## ZnV3Zr2 [R-3m]
DFT-LDA results
remark: doubtful: it includes the strain energy of another functional's geometry
alloy formation enthalpy from the Fd-3m parent compounds ZrV2 and ZrZn2: 13.08 meV/atom

## NiPtGeSi [Pmn2_1]
GGA-PBEsol results
average volume per atom: 14.1 Å3/atom

## SnCu2Ag [P-6m2]
r²SCAN results
density of states within about 0.2 eV of the Fermi energy: 0.396 states/eV per atom
Fermi velocity averaged over the Fermi surface: 9.876 10⁵ m/s

## GeBi2Te4 [R3m], sheet, 2 layers
rev-vdW-DF2 results
remark: doubtful
vacuum work function: 4.45 eV

## InLa6Mg [Cm]
GGA-PBE results
unit-cell parameter a: 13.16 Å
unit-cell parameter b: 3.752 Å
unit cell dimension c: 12.37 Å
theoretical density: 5.978 g/cm³
mean NN distance: 3.411 Å
cell angle beta (conventional cell): 117.8 °

## IrCu4Al5 [P4/m], neutral Al vacancy (8-fold site), 30-atom cell
GGA-PBEsol results
density of states within about 0.4 eV of the Fermi energy: 0.272 states/eV per atom

## ordered Hf0.5Ti0.5Si2 [F222], Ta_Hf, substitution level 1/6
r²SCAN results
density of states within about 0.4 eV of the Fermi energy: 0.291 states/eV per atom

## B1 PbS
HSE results
calculated minimum direct band gap: 0.770 eV
lab value: smallest direct gap 0.41 eV (rocksalt, 300 K)

## Ni2GeSi [P21/m], (010) surface, 8.5 Å film
GGA-PBEsol results
density of states within about 0.2 eV of the Fermi energy: 0.420 states/eV per atom

## NbSb2O3 [P4/mmm]
MACE-MPA-0 (machine-learned potential) results
remark: doubtful: the cell and its end members may not have kept one structure
alloy formation enthalpy from the Pm-3m parent compounds NbO and SbO: 180.5 meV/atom

## PbZr2Si (100) [Pmn2_1], thickness t = 4.0 Å
GGA-PBE results
remark: doubtful
vacuum work function: 3.93 eV

## TiBrCl [P4/nmm]
GGA-PBE results
lowest zone-centre optic mode frequency (negative when imaginary): -27.05 cm⁻¹

## NiCoSi4 [C2/m]
DFT-LDA results
remark: doubtful: it includes the strain energy of another functional's geometry
ΔH_f: -0.49 eV per atom

## SnZrBa2O6 [Fm-3m], Nb_Sn, substitution level 1/4
r²SCAN results
total magnetization of the cell: 1 μB

## ordered Zr0.25Hf0.75Se2 [P-4m2]
GGA-PBEsol results
calculated HOMO-LUMO energy gap ΔE_HL: 0.000 eV

## ZrGe, (10-10)-cut slab, ~10 Å thick, outermost Ge replaced by Si
PW91 results
remark: doubtful
density of states within about 0.2 eV of the Fermi energy: 0.304 states/eV per atom

## TiYSrB2O7 [R3]
SevenNet-0 (machine-learned potential) results
remark: doubtful: the cell and its end members may not have kept one structure
alloy formation enthalpy from the R32 parent compounds SrTi2B2O7 and SrY2B2O7: -21.37 meV/atom

## Mg3F2Br4 [I4/mmm], I_Br, substitution level 1/16
GGA-PBEsol results
ΔE_sub: 0.70 eV

## In4NAs3 [R3m], (11-20) surface, 4.1 Å film
r²SCAN results
E_vac − E_CBM: 3.63 eV

## W2SnTiS4Se4, ultrathin sheet
GFN1-xTB (tight binding) results
density of states within about 0.4 eV of the Fermi energy: 0.463 states/eV per atom

## Al2B3N5 [R3m], V_B⁰ (site 3 of 3), supercell of 40 atoms
rSCAN results
remark: doubtful
total magnetization of the cell: 3 μB

## NiRu2 (11-20) [P-3m1], thickness t = 3.9 Å
GGA-PBEsol results
surface energy σ: 2.94 J/m^2

## Zr2N [P42/mnm], P substituting for N, 1 in 8
GGA-PBE results
density of states within about 0.4 eV of the Fermi energy: 0.495 states/eV per atom

## TiNbC2 [R-3m], (11-20) surface, 9.3 Å film
rSCAN results
vacuum work function: 3.94 eV

## SnTaZrSe6 [P3m1], Sn_Zr⁰, 36-site supercell, all Δμ = 0 relative to the elemental phases
MACE-MPA-0 (machine-learned potential) results
remark: doubtful: it includes the strain energy of another functional's geometry
formation energy E_f: 3.61 eV

## TaTiSi4 [Amm2], V_Si⁰ (site 2 of 4), supercell of 30 atoms
GGA-PBEsol results
density of states within about 0.4 eV of the Fermi energy: 0.318 states/eV per atom

## ordered In0.2Ga0.4Al0.4P [Cm]
MACE-MPA-0 (machine-learned potential) results
average volume per atom: 21.9 Å3/atom

## antifluorite Li2O (111), thickness t = 13.2 Å
GGA-PBEsol results
ionization energy: 3.97 eV

## ordered Hf0.2Zr0.4Ti0.4N [Cm], V_Zr⁰ (site 2 of 2), supercell of 30 atoms
r²SCAN results
average nearest-neighbor outward relaxation at the defect site: 0.071 Å
max. displacement of host atoms: 0.212 Å

## ordered Al1.5Ga0.5O3 [Cm], V_Al⁰ (site 1 of 3), supercell of 30 atoms
r2SCAN+D3(BJ)-ATM results
calculated largest energy gap near the Fermi level: 4.045 eV
calculated HOMO-LUMO energy gap ΔE_HL: 0.442 eV
lab value: Al1.5Ga0.5O3 (alloy, R-3c): band gap 7.88 eV (film, XPS energy-loss onset)

## Al3Cu2Ir [Cmmm], Cu_Al⁰ (8-fold site), 24-site supercell, all Δμ = 0 relative to the elemental phases
PET-MAD-S 1.6 (machine-learned potential) results
formation energy E_f: 0.69 eV

## ZrHfCO (11-20) [R3m], thickness t = 8.1 Å
r²SCAN results
vacuum work function: 3.21 eV